Ca2ZrHfO6 (Fm-3m) | PBE+rVV10L | calculated smallest valence-to-conduction band gap at the same k-point 3.494 eV
LaScO3 (P3m1), at 2 GPa | SevenNet-l3i5+D3(BJ) (machine-learned potential) | mean atomic volume 14 A^3/atom [experiment: LaScO3 (Pnma) at ambient pressure: volume = 13.31 Å³/atom (diffraction)]
Ta2Nb4C3 (C2/m), C2/m ordered phase, 39% dissimilar pairs | DFT-LDA | ΔHf -0.6 eV/atom
TaNbVN3 (P-6m2), P-6m2 ordered phase, 14% dissimilar pairs | DFT (PBEsol) (remark: doubtful: it includes the strain energy of another functional's geometry) | energy per atom referenced to the P3m1 atomic arrangement -0.180 meV per atom
CsCl-type AlRh | DFT-LDA | DOS near EF (about ±0.2 eV) 0.257 states/eV per atom | mean magnitude of the group velocity on the Fermi surface 5.679 10⁵ m/s | shear modulus (VRH average) 103.3 GPa | Young's modulus E in the Hill approximation 268.9 GPa | ν (Hill average) 0.301 | longitudinal sound speed in the polycrystalline material 6.587 km/s
GaBSb2 (P3m1) | DFT-LDA | calculated VBM–CBM gap 0.0 eV
ScGaZnO4 (R3m) | DFT (PBE) | calculated VBM–CBM gap 2.3 eV
HfTaTiO6 (Imm2) | MACE-MPA-0 (machine-learned potential) | mean atomic volume 10 A^3/atom
MgSiN2 (magnesium silicon nitride) (P3m1) | DFT (PBE) (remark: doubtful) | harmonic average of the effective mass of holes over crystal directions 0.966 m₀
ZrCo6Ge6 (P6/mmm), (11-20) in-plane biaxial strain of -1.6% | DFT-LDA | mean atomic volume 12 A^3/atom [experiment: unstrained ZrCo6Ge6 (P6/mmm): volume = 13.32 Å³/atom (diffraction)]
VSi2 (vanadium disilicide) (I4/mmm), in the MoSi2 lattice | DFT (PBEsol) (remark: without LO-TO splitting) | highest Γ-point phonon frequency 376 cm^-1
Ga2SeS (P-6m2), (0001) in-plane biaxial strain of -3.6% | GW (G0W0@PBE) | calculated smallest valence-to-conduction band gap at the same k-point 3.238 eV
NiAl2 (P21/m) | PET-OMat-S (machine-learned potential) | mean atomic volume 14 A^3/atom
InAl2As2Sb (Imm2) | DFT-LDA | B0 63 GPa
K2LiSb (Cmcm) | DFT (PBE) | B0 15 GPa
Fe2PtNi9 (P4/mmm), -1% uniaxial strain along [100] | EAM (force field) | strain energy per atom 0.363 meV per atom | σ_uniaxial (tensile > 0) -1.013 GPa
HfZrTi2O8 (Pm) | HSE06 hybrid DFT | calculated smallest valence-to-conduction band gap at the same k-point 5.164 eV
Mn2NiCu (R3m) | PET-OMat-S (machine-learned potential) | shear modulus (VRH average) 90.69 GPa | Young's modulus E in the Hill approximation 230.4 GPa | single-crystal elastic constant C11 317.8 GPa | single-crystal elastic constant C12 102.0 GPa | single-crystal elastic constant C13 82.50 GPa | single-crystal elastic constant C33 336.8 GPa
NiCo3Si8 (Cmmm) | r2SCAN meta-GGA | DOS near EF (about ±0.4 eV) 0.249 states/eV per atom
Li2Ca2SbAs (Pmm2) | revPBE | DOS near EF (about ±0.2 eV) 0.175 states/eV per atom
CuZn3Sn2 (Pmm2), (100) in-plane biaxial strain of +1% | DFT-LDA | calculated VBM–CBM gap 0.0 eV
Mg5Zn2O7 (R-3m), uniaxial strain ∥ [11-20]: -2.25% | CHGNet 0.3.0 (machine-learned potential) | strain energy per atom 2.938 meV per atom | σ_uniaxial (tensile > 0) -4.491 GPa
In (indium metal) (P6/mmm) | DFT (PBEsol) | mean atomic volume 26 A^3/atom [experiment: In (I4/mmm): volume = 26.02 Å³/atom (diffraction)]
ZrTiSi4 (Amm2), (001) in-plane biaxial strain of +2.4% | DFT (PBEsol) | DOS near EF (about ±0.2 eV) 0.269 states/eV per atom | strain energy per atom 16.76 meV per atom | half-trace of the in-plane stress tensor (compression negative) 7.057 GPa